First-principles data

tetragonal NiP₂Zr (P4/nmm) | r2SCAN meta-GGA | cell volume per atom 14.5 Å^3/atom
rhombohedral Cl₆K₂NiV (R3̄) | r²SCAN+U | cell volume per atom 23.4 Å^3/atom
Rb2FeO3 (Cmcm) | r²SCAN+U | cell volume per atom 20.0 Å^3/atom
tetragonal Al₂Ir₂Th (P4/nmm) | r2SCAN meta-GGA | cell volume per atom 18.5 Å^3/atom
rhombohedral Co₁₇Sr₂ (R3̄m) | DFT (PBE) | cell volume per atom 13.3 Å^3/atom
monoclinic BaBiNa₃O₅ (C2/m) | r²SCAN+rVV10 | cell volume per atom 15.6 Å^3/atom
triclinic MnPS₄ (P1̄) | r²SCAN+rVV10 | cell volume per atom 21.0 Å^3/atom
orthorhombic FeNbO₄ (P2₁2₁2) | r²SCAN+rVV10 | cell volume per atom 10.8 Å^3/atom; vs experiment: FeNbO4 (P2/c): volume = 10.82 Å³/atom (diffraction)
LuRhBe (P63/mmc) | r2SCAN meta-GGA | cell volume per atom 16.5 Å^3/atom
cubic AsSc₃Se₃ (Pm3̄m) | r2SCAN meta-GGA | cell volume per atom 22.6 Å^3/atom
orthorhombic AgAlLu (Pnma) | r2SCAN meta-GGA | cell volume per atom 20.3 Å^3/atom
orthorhombic AuPbPd (Pnma) | r2SCAN meta-GGA | cell volume per atom 20.0 Å^3/atom
Ca3MoO6 (P21/c) | r2SCAN meta-GGA | cell volume per atom 12.8 Å^3/atom
tetragonal AlB₂V₅ (I4/mcm) | r2SCAN meta-GGA | cell volume per atom 11.6 Å^3/atom
orthorhombic CaKOs₄P₄ (Cmmm) | r²SCAN+rVV10 | cell volume per atom 17.9 Å^3/atom
hexagonal ClRhS (P6₃mc) | r²SCAN+D4 | cell volume per atom 19.1 Å^3/atom
RbAlO2 (P212121) | DFT (PBE) | cell volume per atom 16.0 Å^3/atom; vs experiment: RbAlO2 (Fd-3m): volume = 15.47 Å³/atom (diffraction)
orthorhombic perovskite CaO₃Ru | r2SCAN meta-GGA | cell volume per atom 11.3 Å^3/atom; vs experiment: volume = 11.29 Å³/atom (diffraction)
triclinic CsF₆Mo (P1̄) | r²SCAN+U | cell volume per atom 17.9 Å^3/atom
orthorhombic BaCrO₂ (Cmcm) | r2SCAN meta-GGA | cell volume per atom 16.8 Å^3/atom
monoclinic Al₂La₂MgTi (C2/m) | r2SCAN meta-GGA | cell volume per atom 24.3 Å^3/atom
rhombohedral Cl₈Mg₃Na₂ (R3̄m) | r2SCAN meta-GGA | cell volume per atom 23.4 Å^3/atom
orthorhombic Se₃SnZr (Pnma) | r²SCAN+rVV10 | cell volume per atom 27.1 Å^3/atom
orthorhombic C₄CoSc₃ (Immm) | r2SCAN meta-GGA | cell volume per atom 11.0 Å^3/atom; vs experiment: volume = 11.11 Å³/atom (293 K, diffraction)